First-principles data

* jacobsite (Fe2MnO4): BEEF-vdW atomic volume 11 Å3/atom [observed: volume = 10.96 Å³/atom (diffraction)]
* TaCaO2N in Pmc21, No. 26: vdW-DF2 cell length a 7.952 Å, b 5.661 Å, c-axis length 5.806 Å
* Be4B in P4/nmm, No. 129: HSEsol rigidity modulus μ of the isotropic aggregate 163 GPa, E (polycrystalline average) 355 GPa, aggregate Poisson's ratio 0.0872, elastic stiffness c11 393 GPa, elastic stiffness c12 -13.7 GPa, elastic stiffness c13 50.3 GPa [observed: shear modulus = 135 GPa (ceramic, contains BeO and BeB2 impurities and some porosity), Poisson's ratio = 0.094 (ceramic, 1.5% voids)]
* SmCrO3 in Pnma: SCAN cell length a 5.504 Å, b 7.633 Å, c-axis length 5.341 Å [observed: a = 3.86 Å (perovskite, pseudocubic cell, on the paper's own axes)]
* chalcopyrite SnCdP2: r2SCANh total (electronic + ionic) dielectric constant 12 [observed: static permittivity = 11.8 (chalcopyrite, 300 K, unpolarized, infrared)]
* D023 Al3Zr: GGA-PBEsol heat of formation -0.5 eV atom⁻¹ [observed: formation enthalpy = -196 kJ/mol (Knudsen effusion)]
* OsO4 in C2/c, No. 15: revTPSS calculated minimum vertical gap between the valence and conduction bands 3.89 eV
* Mg3B2O6 in Pnnm, No. 58: HSE calculated minimum vertical gap between the valence and conduction bands 7.61 eV